DFT results

[optB88-vdW] cubic boron phosphide, under uniaxial strain of -2.4% in the [001] direction: lowest q = 0 optical phonon frequency ν_opt (minus sign if imaginary) = 816.0 cm⁻¹
[hybrid DFT (HSE06)] Ni1 O6 Zn5 (C2/m, monoclinic), under +1.5% shear between [100] and [010]: calculated band gap = 2.7 eV
[DFT (PBEsol)] LaLuH4 (P4/mmm), 1 + 1 superlattice: bulk modulus B = 80 GPa
[SevenNet-l3i5 (machine-learned potential)] hexagonal Co2Ge (P63/mmc) (remark: without LO-TO splitting): top zone-centre optical mode = 296 cm⁻¹
[BLYP] Au1 In1 Sc2 (P4/mmm, tetragonal), P = 2 GPa (remark: doubtful): avg. Fermi velocity vF = 3.161 10⁵ m/s
[DFT (LDA)] Cs2CoS2F (P-3m1), +2.25% uniaxial strain along [0001], other dimensions held: calculated minimum direct band gap = 0.919 eV
[hybrid DFT (HSE06)] Co1 Mn1 Ni1 Tl1 (F-43m, cubic): DOS near EF (about ±0.2 eV) = 0.388 states/eV per atom, spin polarization near the Fermi level = -30.16 %, G_VRH = 45.82 GPa, Young's modulus (Voigt–Reuss–Hill average) = 118.4 GPa, C11 = 126.7 GPa, C12 = 78.53 GPa
[DFT (PBEsol)] Mo2 N3 Zr1 (R32, rhombohedral): C33 = 601.9 GPa, C44 = 126.9 GPa, ν_VRH = 0.296, polycrystalline longitudinal sound velocity = 7.884 km/s, speed of sound (shear waves, polycrystal) = 4.243 km/s, ΘD (elastic) = 646.6 K
[DFT (PBEsol)] Cl6 Nb1 V1 (I4/mmm, tetragonal) (remark: not the ground state): crystal density = 2.737 g/cm³, ⟨dNN⟩ = 2.373 angstrom, cell length a = 6.741 angstrom, c-axis length = 9.522 angstrom, mean distance between the chlorine site and the 2 closest atoms = 2.382 angstrom
[revPBE0] C2 Ge1 Si1 (P-6m2, hexagonal), under uniaxial strain of +1% in the [1-100] direction: calculated band gap = 2.9 eV
[BEEF-vdW] Cu1 Ni5 (P4/mmm, tetragonal): formation energy per atom = 0.0 eV atom⁻¹
[MACE-MPA-0+D3(BJ) (machine-learned potential)] ThOsH6 (R-3m), +3% biaxial strain in the (10-10) plane, other dimensions held: strain energy per atom = 12.23 meV per atom, half-trace of the in-plane stress tensor (compression negative) = 7.131 GPa
[PET-OMat-S+D3(BJ) (machine-learned potential)] zincblende strontium oxide (remark: without LO-TO splitting): top zone-centre optical mode = 326 cm⁻¹; vs experiment: SrO (Fm-3m): highest zone-centre phonon = 227 cm⁻¹ (infrared dielectric response)
[r²SCAN+rVV10] zinc hexafluorostannate (R-3, rhombohedral) (remark: doubtful: it relaxed to a cell whose proportions differ from the given one's by over 8%): mean atomic volume = 13 Å³/atom; vs experiment: volume = 13.55 Å³/atom (diffraction)
[hybrid DFT (HSE06)] Cd1 In4 O8 Zn1 (R3m, rhombohedral), -0.8% isotropic strain within the (0001) plane: lattice strain Δd/d0 of the (0001) planes = 0.756 %
[PET-MAD-S 1.6 (machine-learned potential)] N3 Ta2 Ti1 (P6_3/mmc, hexagonal): lowest q = 0 optical phonon frequency ν_opt (minus sign if imaginary) = 70.74 cm⁻¹
[PET-MAD-S 1.6 (machine-learned potential)] Ag1 Rb1 Se2 Zn1 (Cmme, orthorhombic): bulk modulus B = 21 GPa
[DFT (PBEsol)] Ag1 As1 Au1 O8 P1 Sr2 (Amm2, orthorhombic): bulk modulus B = 94 GPa
[DFT (PBEsol)] Cd1 Mg1 Se2 (R3m, rhombohedral), under uniaxial strain of -1.2% in the [0001] direction: mean atomic volume = 27 Å³/atom
[PET-MAD-S 1.6 (machine-learned potential)] Cs1 O2 Y1 (R-3m, rhombohedral): G_VRH = 45.29 GPa, Young's modulus (Voigt–Reuss–Hill average) = 114.8 GPa, C11 = 184.6 GPa, C12 = 53.46 GPa, C13 = 29.73 GPa, C33 = 153.9 GPa
[rSCAN] Ge5 Pb1 (Imm2, orthorhombic): mean atomic volume = 26 Å³/atom
[AM05] C4 Cr1 Nb3 (Pm-3m, cubic), +1% isotropic strain within the (001) plane: mean atomic volume = 11 Å³/atom
[MGGAC] Ca1 Hf1 O8 V2 (I-4m2, tetragonal): electron effective mass = 1.04 mₑ
[r²SCAN+rVV10] Co1 Ir3 Ni1 (Cm, monoclinic) (remark: doubtful: it includes the strain energy of another functional's geometry): enthalpy of mixing ΔH_mix from the I4/m end members Ir4Ni and Co4Ni = 14.17 meV per atom
[DFT (LDA)] Cd4S3Te (Cm) (remark: doubtful: the gap is so narrow that the bands may be inverted): reciprocal of the direction-averaged inverse hole effective mass = 0.166 mₑ
[HISS+SOC] SrCO3 (C2/m): calculated minimum direct band gap = 7.221 eV
[hybrid DFT (HSE06)] As2 Cu1 Ga3 Se2 (P-4m2, tetragonal): cell length a = 3.990 angstrom, c-axis length = 11.34 angstrom, crystal density = 5.339 g/cm³, ⟨dNN⟩ = 2.442 angstrom, shortest Ga–neighbor distance in the first coordination shell = 2.446 angstrom, longest Ga–neighbour distance in the first coordination sphere = 2.459 angstrom
[PET-OMAD-S (machine-learned potential)] Ge4 Ni3 Pt1 Ti4 (P-43m, cubic): G_VRH = 77.76 GPa, Young's modulus (Voigt–Reuss–Hill average) = 198.3 GPa, highest Γ-point phonon frequency of the simulation cell = 313.2 cm⁻¹, enthalpy of mixing ΔH_mix from the F-43m end members TiPtGe and TiNiGe = 15.62 meV per atom, ν_VRH = 0.275, polycrystalline longitudinal sound velocity = 5.703 km/s
[DFT (PBEsol)] Al2 As3 P1 Sr3 (C2, monoclinic), under uniaxial strain of -2.4% in the [100] direction (remark: without LO-TO splitting): top zone-centre optical mode = 387 cm⁻¹
[DFT (PBEsol)] Ag4 Sn1 (I4/m, tetragonal): C33 = 125.5 GPa, C44 = 39.16 GPa, ν_VRH = 0.383, polycrystalline longitudinal sound velocity = 3.704 km/s, speed of sound (shear waves, polycrystal) = 1.616 km/s, ΘD (elastic) = 208.0 K
[MS-PBEl] Li3N (Pm-3m), +3% uniaxial strain along [001]: strain energy per atom = 2.985 meV per atom, tension-positive uniaxial stress = 2.974 GPa
[PET-OMat-S (machine-learned potential)] Ta1 V5 (C2/m, monoclinic): mean atomic volume = 14 Å³/atom